crystal & space group & case & functional & remark & result & observed \\
\hline
Al2 Lu3 Ru4 Sc3 & I4/mmm & - & r2SCAN+rVV10 & doubtful: it includes the strain energy of another functional's geometry & heat of formation -0.6 eV/atom & - \\
Al1 Mg4 Pd1 & - & (100) film, thickness ≈ 10 Å, Cd substituted for the outermost Mg & HSE06 & - & work function Φ 4.1 eV & - \\
In3 La5 & C2/c & neutral V_In center (next to 2 In and 8 La), calculated in a cell of 32 atoms & optPBE-vdW & - & near-Fermi-level density of states (DOS, window half-width ≈ 0.4 eV) 1.318 states/eV per atom & - \\
Al2 Ge2 O7 & P2_1/m & neutral Al_Ge center (site 1 of 2), pure-element reservoirs, 44-atom supercell & LDA & doubtful: it includes the strain energy of another functional's geometry & defect formation enthalpy ΔH_f -1.8 eV & - \\
S1 Se1 Te2 Zn4 & R3m & Al_Zn center (next to 3 S and 1 Te), substituted fraction x = 1/16 & optPBE-vdW & doubtful & substitutional energy 0.5 eV & - \\
barium metasilicate (BaSiO3) & P2_12_12_1 & Ge_Si center, dopant: Ge, 12.5% & TPSSh & - & calculated widest gap in the density of states around E_F 5.734 eV; calculated HOMO-LUMO gap 5.734 eV & - \\
Co1 Pt3 & I4/mmm & - & r²SCAN & - & magnetic moment per atom 0.8 Bohr magnetons per atom & Co0.25Pt0.75 (Pm-3m): saturation moment per atom 0.7 μB \\
rock-salt thorium(IV) carbide & - & (001) facet, 5.3 Å thick & rev-vdW-DF2 & doubtful: it includes the strain energy of another functional's geometry & surface energy γ 1.0 J/m2 & - \\
ordered GaP0.25As0.75 & P-4m2 & neutral V_P center, pure-element reservoirs, 32-atom supercell & r2SCAN+D4 & doubtful: it includes the strain energy of another functional's geometry & defect formation enthalpy ΔH_f 3.7 eV & - \\
B3 Pd7 & P6_3mc & neutral B_i center, 40-atom host supercell, Pd-rich regime & PBEsol & - & defect formation enthalpy ΔH_f 2.1 eV & - \\
Ba2YO3F & P4/nmm & (100) surface, 6.5 Å film & r²SCAN & - & surface energy γ 0.8 J/m2 & - \\
Cd3 Hg1 Te6 Zn2 & Pm & - & PBEsol & - & calculated widest gap in the density of states around E_F 0.409 eV; calculated HOMO-LUMO gap 0.409 eV & - \\
ScBiSb2Te6 & R3m & - & PBEsol & - & calculated widest gap in the density of states around E_F 0.469 eV; calculated HOMO-LUMO gap 0.469 eV & - \\
Ge4 Ni4 Sr3 & I-43m & neutral Ge_Ni center, calculated in a cell of 33 atoms & r²SCAN & - & mean outward displacement of first-shell atoms from the defect site 0.127 Å; largest displacement magnitude among host-lattice atoms 0.276 Å & - \\
ordered W0.5Mo0.5 & Fd-3m & (111) facet, 3.6 Å thick & HSE06 & - & near-Fermi-level density of states (DOS, window half-width ≈ 0.2 eV) 1.276 states/eV per atom & - \\
In1 Si1 Te3 & P-31m & Ga_Te center, substituted fraction x = 1/18 & r2SCAN+rVV10 & doubtful & substitutional energy 1.8 eV & - \\
Ag1 Pt5 Rh3 & Fmm2 & - & r²SCAN & - & atomic volume 15 Å^3/atom & - \\
MoFe2Pt3 & P4/mmm & - & PBEsol & - & atomic volume 14 Å^3/atom & - \\
SrCaAg4Al4 & Imma & - & r²SCAN & - & near-Fermi-level density of states (DOS, window half-width ≈ 0.4 eV) 0.474 states/eV per atom; SrAg2Al2–CaAg2Al2 mixing energy (P4/nmm endmembers as reference) 0.969 meV/atom & - \\
ordered Hf0.5Zr0.5O2 & I4_1md & neutral V_O center (site 2 of 5), calculated in a cell of 48 atoms & PBE0-1/3 & - & calculated widest gap in the density of states around E_F 3.559 eV; calculated HOMO-LUMO gap 3.345 eV & - \\
In1 P1 Sr1 & P4/nmm & (100) facet, 4.3 Å thick & HSE06 & - & VBM depth below vacuum 3.8 eV & - \\
Nb2 Pt1 S8 Ti1 & P3m1 & neutral V_Nb center (site 1 of 2), calculated in a cell of 36 atoms & rVV10 & - & near-Fermi-level density of states (DOS, window half-width ≈ 0.4 eV) 0.444 states/eV per atom & - \\
C2 S1 V4 Zn1 & P-6m2 & - & LDA & - & calculated band gap 0.0 eV & - \\
TaWIr6 & P4/mmm & neutral Ir vacancy (site 2 of 2), 32-atom cell & HSE06 & - & near-Fermi-level density of states (DOS, window half-width ≈ 0.4 eV) 0.296 states/eV per atom & - \\